Calculated properties

compound & symmetry & system & theory & result & experiment \\
\hline
A15 V3Ir & Pm-3n, cubic & - & r2SCAN+D3 & E_form -0.6 eV atom⁻¹ & - \\
NaSb & P21/c & - & LAK & E_form -0.4 eV atom⁻¹ & formation enthalpy = -0.343 eV/atom \\
A15 Ti3Au & - & - & r2SCAN-L & local spin moment on Ti 0.00 Bohr magnetons & - \\
manganese metasilicate clinopyroxene & - & - & AM05 & computed direct gap E_g^dir 1.93 eV & - \\
tetragonal ThOTe (thorium oxytelluride) & P4/nmm, tetragonal & - & vdW-DF-cx & cell length a 4.118 Å; c-axis lattice parameter 7.515 Å & a = 4.118, c = 7.549 Å (PbFCl type) \\
paraelectric SbSI & Pnma & - & MS2 & cell volume per atom 31 Å³ per atom & volume = 29.49 Å³/atom (diffraction) \\
NdPO4 & P21/c & - & optB86b-vdW & cell volume per atom 12 Å³ per atom & volume = 12.14 Å³/atom (diffraction) \\
monoclinic AuSe (gold monoselenide) & C2/m, monoclinic & - & GGA-PBEsol & cell length a 7.832 Å; lattice parameter b 3.734 Å; c-axis lattice parameter 6.451 Å; unit-cell angle β 109.58 deg & a = 8.355, b = 3.663, c = 6.262 Å (X-ray diffraction, on the paper's own axes) \\
demicheleite-(Cl) (bismuth sulfide chloride) & Pnma, orthorhombic & - & MS2 & cell length a 7.636 Å; lattice parameter b 3.954 Å; c-axis lattice parameter 10.765 Å & a = 7.7, b = 4, c = 9.87 Å (diffraction, on the paper's own axes) \\
chalcostibite CuSbS2 & Pnma & - & revPBE & static dielectric constant κ 25 & static permittivity = 100 (295 K, at 10 GHz, along chain axis) \\
CsCl-type CsBr & Pm-3m & - & BEEF-vdW & longitudinal elastic wave velocity 2.20 km/s; transverse acoustic velocity 1.25 km/s; characteristic Debye temperature Θ 114 K & longitudinal speed of sound = 2.464 km/s (CsCl structure, polycrystal, derived from elastic constants and density, VRH average), transverse speed of sound = 1.408 km/s (CsCl type, single crystal, 298 K, Hill average of single-crystal constants, ultrasonic pulse), Debye temperature = 119 K \\
Y-124 (Y-124) & - & - & GGA-PBEsol & E_form -1.7 eV atom⁻¹ & - \\
fluorite-type mercury(II) fluoride & - & - & optB86b-vdW & cell length a 5.582 Å & a = 5.54 Å (fluorite type) \\
defect chalcopyrite mercury thiogallate & - & - & GGA-PBEsol & cell volume per atom 22 Å³ per atom & volume = 22.21 Å³/atom (diffraction) \\
cubic Tl3VS4 (thallium vanadium sulfide) & I-43m, cubic & - & optB86b-vdW & cell volume per atom 27 Å³ per atom & volume = 26.41 Å³/atom (diffraction) \\
cubic CoS2 (cobalt disulfide) & Pa-3, cubic & - & vdW-DF3-opt2 & C33 238 GPa; C44 77.3 GPa; C66 77.3 GPa & - \\
cubic Mn3Si (trimanganese silicide) & Fm-3m, cubic & - & RPBE & cell length a 5.691 Å & a = 5.726 Å (DO3, powder, X-ray diffraction) \\
Mn5Si3O12 garnet & - & - & vdW-DF3-opt2 & local spin moment on Mn 4.24 Bohr magnetons & - \\
calcium ferrite-type strontium indate & - & structure relaxed at the r²SCAN level & r2SCAN0 & computed bandgap energy 4.6 eV & band gap = 3.8 eV (orthorhombic, powder, UV-vis diffuse reflectance) \\
orthorhombic heptachromium tricarbide & - & - & HSE06+D3 & computed bandgap energy 0.0 eV & Cr7C3 (phase not stated): band gap = 0 eV (metallic, no gap) \\
rhombohedral In(OH)3 (indium(III) hydroxide) & R-3, rhombohedral & - & GGA-PBE & cell volume per atom 9 Å³ per atom & - \\
alpha-MoSi2 & I4/mmm & - & revPBE & C33 484 GPa; C44 191 GPa; C66 185 GPa & C33 = 514.5 GPa, C44 = 204.2 GPa, C66 = 193.6 GPa \\
Tl2Ba2CaCu2O8 & I4/mmm & - & MS2 & cell volume per atom 15 Å³ per atom & volume = 14.52 Å³/atom (diffraction) \\
filled skutterudite CeFe4P12 & - & structure relaxed at the r²SCAN level & G0W0 from r2SCAN, plus r2SCAN's shift by spin-orbit coupling & computed bandgap energy 0.7 eV & band gap = 0.13 eV (filled skutterudite, single crystal, fit to activated behaviour) \\